DFT-PBEsol predicts that ordered In0.25Ga0.25Al0.5N in No. 111 ((001) biaxial strain, ε_∥ = +1%, ε_⊥ = 0) has a static dielectric constant κ of 10.4.
DFT-PBE predicts that antifluorite potassium hexachloroplatinate in No. 225 has a static dielectric constant κ of 9.7.
DFT-r2SCAN predicts that Mg2ZnO3 in No. 164 (-1% axial strain in the [0001] direction) has a static dielectric constant κ of 13.2.
DFT-PBE gives SnSi9 in I-4 a static dielectric constant κ of 14.1.
When unstrained AlP (F-43m) is measured, the static permittivity is 9.8 (compilation). DFT (LDA) gives B3 aluminum phosphide (-0.75% axial strain in the [001] direction) a static dielectric constant κ of 10.5.
When unstrained RbBr (Fm-3m) is measured, the static permittivity is 4.86 (298 K). PBEsol+D3(BJ) gives RbBr in Pm-3m (-1% biaxial strain in the (001) plane) a static dielectric constant κ of 6.4.
DFT-PBEsol gives ordered Al0.75Ga0.25N in No. 221 a static dielectric constant κ of 23.2.
DFT-PBE predicts that In2GaAl3P6 in No. 156 (remark: doubtful) has a static dielectric constant κ of 11.8.